Simulation summary

rVV10 predicts that the (100) surface of InGa2As3 (I-4m2) (8.3 Å film) has an ionization potential of 4.93 eV.
PBE0@PBE predicts that the (010) surface of ordered ZnS0.5Se0.5 (Pmc2_1) (6.7 Å film) has an ionization potential of 6.69 eV.
DFT (LDA) predicts that the (11-20) surface of Ga2AlP3 (P3m1) (7.7 Å film) has an ionization potential of 5.65 eV.
PBE+D3(BJ) gives a nanosheet of TlGaS2 (P3m1) (2 layers) (remark: doubtful) an ionization potential of 6.55 eV.
HSEsol gives a sheet of GeS an ionization potential of 4.82 eV.
DFT (PBEsol) predicts that the (100) surface of ordered Ga0.5Al0.5N (Pmn2_1) (9.4 Å film) has an ionization potential of 5.92 eV.
DFT (r2SCAN) predicts that the (11-20) surface of wurtzite AlP (P6_3mc) (5.8 Å film) has an ionization potential of 6.00 eV.
DFT (r2SCAN) predicts that a film, in (110) orientation, of Ge2N2O (about 9 Å thick, with Sb for the outermost N) has an ionization potential of 5.04 eV.
DFT (PBEsol) gives the (010) surface of brannerite-type CdV2O6 (C2/m) (5.3 Å film) an ionization potential of 7.02 eV.
DFT (LDA) gives a nanosheet of BiBr3 (C2/m) (1 layer) an ionization potential of 7.07 eV.
In the lab, the (110) surface of InSb (F-43m) shows an ionisation energy of 4.77 eV (single crystal, (110) face, 300 K, p-type, 5e14 cm-3, photoelectric emission). BLYP predicts that the (110) surface of zinc blende InSb (9.4 Å film) has an ionization potential of 4.34 eV.
HSE06@PBE gives the (010) surface of ordered GaP0.8As0.2 (Cm) (5.8 Å film) an ionization potential of 5.74 eV.
DFT (PBE) gives the (10-10) surface of HfTa2O6 (P-3m1) (6.3 Å film) an ionization potential of 4.77 eV.
DFT (PBEsol) predicts that the (10-11) surface of ilmenite NaNbO3 (4.4 Å film) has an ionization potential of 6.52 eV.
Measurements on the (110) surface of GaP (F-43m) find an ionisation energy of 6.01 eV ((110) face). PBE0@PBE gives the (110) surface of zinc blende GaP (11.5 Å film) an ionization potential of 6.09 eV.
hybrid DFT (HSE06) predicts that the (111) surface of Cs2TiCl6 (Fm-3m) (17.6 Å film) has an ionization potential of 7.55 eV.